tetragonal Zn<sub>4</sub>KP<sub>2</sub>As (P4/mmm) by r²SCAN (remark: without LO-TO splitting) => highest zone-center phonon frequency 313 cm-1
cubic LiCa (Pm-3m) by SevenNet-0 (machine-learned potential) (remark: without LO-TO splitting) => highest zone-center phonon frequency 183 cm-1
L12 MgAg<sub>3</sub> (Pm-3m) by HSE (remark: without LO-TO splitting) => highest zone-center phonon frequency 210 cm-1
monoclinic SnHgCu<sub>2</sub>Se<sub>3</sub>Te (Cm) by GGA-PBEsol (remark: without LO-TO splitting) => highest zone-center phonon frequency 217 cm-1
zinc-blende cadmium(II) telluride, strained +1.5% in shear between [001] and [110] by Stillinger-Weber (force field) (remark: without LO-TO splitting) => highest zone-center phonon frequency 170 cm-1; vs observed: unstrained CdTe (F-43m): highest zone-centre phonon = 141 cm⁻¹ (Raman scattering)
orthorhombic ordered Sn<sub>0.375</sub>Si<sub>0.125</sub>Ge<sub>0.5</sub> (Pmm2), 3 GPa by GGA-PBEsol (remark: without LO-TO splitting) => highest zone-center phonon frequency 360 cm-1
rhombohedral ZnCdMgTe<sub>3</sub> (R3m) by HSEsol (remark: without LO-TO splitting) => highest zone-center phonon frequency 270 cm-1
K5AgO2S (P4/mmm) by SevenNet-l3i5 (machine-learned potential) (remark: without LO-TO splitting) => highest zone-center phonon frequency 527 cm-1
Nb6Cr (C2/m) by GGA-PBEsol (remark: without LO-TO splitting) => highest zone-center phonon frequency 235 cm-1
MgTiRuIr (F-43m), +1% biaxial strain in the (111) plane by r²SCAN (remark: without LO-TO splitting) => highest zone-center phonon frequency 350 cm-1
Mg2As2S4BrCl (Cm) by MACE-MPA-0 (machine-learned potential) (remark: without LO-TO splitting) => highest zone-center phonon frequency 371 cm-1
orthorhombic CoTeI (Pmmn), under uniaxial strain of +1.6% in the [100] direction by DFT-LDA (remark: without LO-TO splitting) => highest zone-center phonon frequency 252 cm-1
tetragonal Mg<sub>2</sub>K<sub>2</sub>PAs (P4mm) by PET-MAD-S 1.6 (machine-learned potential) (remark: without LO-TO splitting) => highest zone-center phonon frequency 322 cm-1
WNi3Zn2 (P4/mmm) by GGA-PBEsol (remark: without LO-TO splitting) => highest zone-center phonon frequency 263 cm-1
hexagonal YRbS<sub>2</sub> (P6<sub>3</sub>/mmc), biaxially strained by +0.75% in the (10-10) plane by r²SCAN (remark: without LO-TO splitting) => highest zone-center phonon frequency 311 cm-1
tetragonal Mg<sub>2</sub>Li<sub>2</sub>SbP (P4mm) by PBEsol+D3 (remark: without LO-TO splitting) => highest zone-center phonon frequency 399 cm-1
monoclinic BiAg<sub>2</sub>In (Pm), 8 GPa by GGA-PBEsol (remark: without LO-TO splitting) => highest zone-center phonon frequency 169 cm-1
tetragonal Ga<sub>2</sub>BaSb (P4mm) by PET-OMat-S (machine-learned potential) (remark: without LO-TO splitting) => highest zone-center phonon frequency 161 cm-1
Cl (P21/c), at 4.5 GPa by BEEF-vdW (remark: without LO-TO splitting) => highest zone-center phonon frequency 458 cm-1; vs observed: Cl (Cmce) at ambient pressure: highest zone-centre phonon = 540 cm⁻¹ (15 K, Raman spectroscopy)
tetragonal AlCuCa (I4/mmm) by PET-OMat-S (machine-learned potential) (remark: without LO-TO splitting) => highest zone-center phonon frequency 304 cm-1
tetragonal Al<sub>4</sub>CuNi<sub>3</sub> (P4/mmm) by SevenNet-0 (machine-learned potential) (remark: without LO-TO splitting) => highest zone-center phonon frequency 328 cm-1
BaSc2Mg (Fm-3m) by GGA-PBEsol (remark: without LO-TO splitting) => highest zone-center phonon frequency 181 cm-1
cubic Ra<sub>2</sub>NaO<sub>6</sub>Br (Fm-3m), -1.5% biaxial (001) strain at constant perpendicular cell length by r²SCAN (remark: without LO-TO splitting) => highest zone-center phonon frequency 640 cm-1
tetragonal TaZr (P4/nmm) by GGA-PBEsol (remark: without LO-TO splitting) => highest zone-center phonon frequency 184 cm-1